{"formula": "CaGaC", "sg": "P4/nmm", "xc": "SevenNet-l3i5 (machine-learned potential)", "remark": "without LO-TO splitting", "maximum zone-center phonon frequency (no LO-TO splitting) [cm^-1]": 696}
{"formula": "rock salt CTa", "case": "at 4 GPa", "xc": "revTPSS", "volume per atom [Å³ per atom]": 10.9, "lab value": "CTa (Fm-3m) at ambient pressure: volume = 11.04 Å³/atom (diffraction)"}
{"formula": "zinc-blende BeS", "sg": "F-43m", "xc": "HSE06@PBE", "calculated direct band gap [eV]": 6.830}
{"formula": "Ru2Al3", "sg": "I4/mmm", "xc": "PBEsol", "volume per atom [Å³ per atom]": 13.5}
{"formula": "fluorite-type F2Sr", "xc": "PBEsol", "Poisson's ratio νH in the Hill approximation": 0.297, "polycrystalline longitudinal sound velocity [km s⁻¹]": 5.241, "isotropic aggregate VS [km s⁻¹]": 2.814, "elastic Debye temperature θD [K]": 371.4, "lab value": "Poisson's ratio = 0.29 (cubic, polycrystal, 293 K), longitudinal speed of sound = 5.208 km/s (fluorite, 300 K, Hill average of single-crystal constants, ultrasonic pulse), transverse speed of sound = 2.856 km/s (fluorite, 295 K, Hill average of single-crystal constants, ultrasonic pulse), Debye temperature = 380 K"}
{"formula": "6H-CSi", "case": "under uniaxial strain of +3% in the [0001] direction", "xc": "r2SCAN", "volume per atom [Å³ per atom]": 10.6, "lab value": "unstrained CSi (6-layer polytype, P63mc): volume = 10.36 Å³/atom (diffraction)"}
{"formula": "Cl2IK", "sg": "R-3m", "xc": "PBEsol", "electron band mass [m_0]": 0.92}
{"formula": "InNaSe2", "sg": "R-3m", "xc": "PBE", "calculated direct band gap [eV]": 1.150}